Formula  Space group  Case  lab value  Functional  Remark  Result
ordered Nb2MoSi1.5Ge0.5  Immm, orthorhombic  -  -  vdW-DF3-opt2  doubtful: it includes the strain energy of another functional's geometry  energy relative to the Amm2 order -1.016 meV/atom
MnCoBi3  Cmmm, orthorhombic  [001], [010] shear strain component = +5.4%  -  SOGGA11  -  computed band gap 0.00 eV
ZrVS2Se2  P-3m1  -2% biaxial strain in the (0001) plane  -  rev-vdW-DF2  -  lattice constant a 3.458 Å; lattice constant c 11.88 Å; density 4.917 g/cm³; mean distance to the nearest neighbour 2.521 Å; shortest distance from Zr to its first shell of neighbours 2.532 Å; longest distance from Zr to its first shell of neighbours 2.532 Å
BaCaPt  P4/nmm, tetragonal  -  -  HSE06  doubtful  density of states within about 0.2 eV of the Fermi level 0.414 states/eV per atom
SrEuAg2Cu2Ge4  C222, orthorhombic  -  -  HSE06  -  magnetic moment 0.69 μB per atom
thallium pentasulfide (Tl2S5)  C2/m, monoclinic  -  Tl2S5 (P212121): volume = 25.97 Å³/atom (diffraction)  PBEsol  -  volume 23.1 Å³ per atom
Mn2SeTe  P3m1  -  -  HSE06  not the ground state; doubtful: two programs disagree under PBEsol  formation energy -0.85 eV per atom
mercury telluride (HgTe)  P6_3/mmc, hexagonal  at a pressure of 1 GPa  -  optPBE-vdW  -  density of states within about 0.2 eV of the Fermi level 0.618 states/eV per atom
Mn2CoPt  P4/mmm  -  -  OFR2  -  computed band gap 0.00 eV
sodium orthoantimonate (Na3SbO4)  I-43m, cubic  -  -  PBEsol+D3(BJ)  -  hole mass (harmonic mean over directions) 2.108 m_e
BaCaAg4Ge2S8  P222  -  -  PET-OMAD-S (machine-learned potential)  -  shear modulus (Hill average) 17.08 GPa; Young's modulus (Hill average) 45.71 GPa; Poisson's ratio (Hill average) 0.338; longitudinal speed of sound in a polycrystal 3.809 km/s; transverse speed of sound in a polycrystal 1.883 km/s; elastic Debye temperature 225.3 K
TaCr2InB4  Pmmm  -  -  PET-OMat-S (machine-learned potential)  -  volume 10.4 Å³ per atom
MnNi6Zn  P-6m2, hexagonal  -  -  MACE-MPA-0 (machine-learned potential)  -  volume 11.4 Å³ per atom
KHSe  P2_1/m, monoclinic  -  -  PBE0  doubtful: it relaxed to a cell whose proportions differ from the given one's by over 8%  lowest optical phonon at the zone centre (negative if imaginary) 39.50 cm⁻¹
Co3In2  P-3m1, trigonal  -  -  PET-OMat-S (machine-learned potential)  -  formation energy 0.20 eV per atom
tin nitride (Sn3N4)  Pnma, orthorhombic  -  -  PBEsol  -  lowest optical phonon at the zone centre (negative if imaginary) -76.78 cm⁻¹